DFT results

1. anatase-type stannic oxide: MACE-MPA-0 (machine-learned potential) volume 14.1 Å³/atom; vs measured: SnO2 (P42/mnm): volume = 11.92 Å³/atom (diffraction)
2. As1 In2 Sb1 (space group P3m1), (11-20) facet, 4.5 Å thick: HSEsol calculated smallest direct gap 2.150 eV; vs measured: InAs0.50Sb0.50 (alloy, zinc blende, F-43m): band gap = 0.11 eV (film, 5 K, magneto-infrared transmission)
3. O6 Sr2 Ta1 Ti1 (space group Fm-3m): SevenNet-0 (machine-learned potential) formation energy -3.09 eV/atom
4. Mg3H4Se5 (space group P-3m1), neutral H vacancy (site 2 of 2), 36-atom cell, from the pure elements: PBE+D3(BJ) formation energy 0.87 eV